ZnCd$_{2}$ in Fm$\bar{3}$m, fixed ZnSn$_{2}$ cell by DFT-HSE06 → theoretical band gap 0.00 eV
LaSc$_{2}$Ga$_{2}$N$_{5}$ in R$\bar{3}$m, fixed YSc$_{2}$Ga$_{2}$N$_{5}$ cell by rev-vdW-DF2 (remark: doubtful: the gap is so narrow that the bands may be crossed or inverted) → theoretical band gap 0.06 eV
AlBP$_{2}$ in P3m1, -1% axial strain in the [11$\bar{2}$0] direction by DFT-HSE06 → theoretical band gap 1.07 eV
Hf6NiGe2 in P-62m by HSE12s → theoretical band gap 0.00 eV
high-pressure clinoenstatite (MgSiO$_{3}$) in C2/c, (001)-plane biaxial strain: -2.25% by DFT-HSE06 → theoretical band gap 6.72 eV; vs expt.: unstrained MgSiO3 (enstatite, Pbca): band gap 8.8 eV (300 K, normal-incidence specular reflectance)
SnHfTa2S8 in P2/m by HSE06+D3(BJ) → theoretical band gap 0.00 eV
NaF$_{2}$H in P6$_{3}$/mmc by DFT-PBEsol → theoretical band gap 6.90 eV
ScPdAs in F-43m by DFT-HSE06 → theoretical band gap 0.78 eV
SnPtS$_{2}$Se$_{2}$ in P$\bar{3}$m1, (0001)-plane biaxial strain: +1% by HISS → theoretical band gap 0.90 eV
Tl$_{3}$OI in Pm$\bar{3}$m by HISS+SOC (remark: doubtful: so small a gap may close between the k-points) → theoretical band gap 0.06 eV
CdMnP in P4/nmm by DFT-r2SCAN → theoretical band gap 0.00 eV
3R-InSe by DFT (LDA) → theoretical band gap 0.18 eV; vs expt.: band gap 1.25 eV (γ, single crystal, 298 K, PL peak energy, exfoliated multilayer flake about 20 nm thick, photoluminescence)
B$_{4}$N$_{3}$P in Cm, (001)-plane biaxial strain: -1.5% by vdW-DF-C09 → theoretical band gap 0.57 eV
KLa$_{2}$FeO$_{6}$ in R$\bar{3}$ by DFT-HSE06 → theoretical band gap 2.74 eV
Cd$_{7}$Se$_{5}$Te$_{2}$ in R3m by DFT-PBEsol (remark: doubtful: the gap is so narrow that the bands may be crossed or inverted) → theoretical band gap 0.03 eV
Zn$_{3}$IrSn$_{8}$ in Pm$\bar{3}$m by DFT-HSE06 → theoretical band gap 0.00 eV
B3 CaTe, 1.5 GPa by QSGW → theoretical band gap 5.15 eV; vs expt.: CaTe (Fm-3m) at ambient pressure: optical gap 4.1 eV
LaGe2Al2 in I4/mmm by HISS → theoretical band gap 0.00 eV; vs expt.: LaGe2Al2 (P-3m1): band gap 0 eV (a metal, no gap)
Mg$_{2}$CdZnO$_{4}$ in P$\bar{4}$m2 by M06-SX → theoretical band gap 3.19 eV
Sn$_{2}$Ge$_{2}$STe$_{3}$ in Pm by PBE0 → theoretical band gap 1.25 eV
KYSSe in R3m by DFT-PBEsol → theoretical band gap 1.88 eV
NaBC in P6$_{3}$/mmc, (0001)-plane biaxial strain: -1.5% by DFT-r2SCAN → theoretical band gap 1.11 eV
In$_{3}$AsSb$_{2}$ in P3m1 by DFT (LDA) → theoretical band gap 0.00 eV
HgPbF$_{6}$ in R$\bar{3}$ by DFT-PBEsol → theoretical band gap 1.26 eV
LaCo2B2 in I4/mmm, at 6 GPa by DFT-r2SCAN → theoretical band gap 0.00 eV; vs expt.: LaCo2B2 (I4/mmm) at ambient pressure: band gap 0 eV (metallic, no gap)
CsLaS$_{2}$ in R3m by RS-DDH → theoretical band gap 4.10 eV
Na$_{3}$LiSr$_{2}$O$_{4}$ in Cm by TASK → theoretical band gap 5.36 eV
Zr$_{3}$S$_{4}$Te$_{2}$ in P$\bar{3}$m1, (0001)-plane biaxial strain: +0.5% by r2SCAN-L → theoretical band gap 0.00 eV
ZrPtS$_{3}$Te in P3m1, +1% biaxial strain in (0001), no Poisson relaxation by r2SCAN+D3(BJ) → theoretical band gap 0.33 eV
Ga$_{4}$PAs$_{2}$Sb in I$\bar{4}$, -3% axial strain in the [110] direction by LC-ωPBE → theoretical band gap 5.43 eV
Li$_{3}$Ag$_{2}$AuAt$_{6}$ in P31m by HISS+SOC → theoretical band gap 1.29 eV
Mg$_{5}$ZnO$_{6}$ in P4/mmm, 4.5 GPa by r2SCAN0 → theoretical band gap 6.10 eV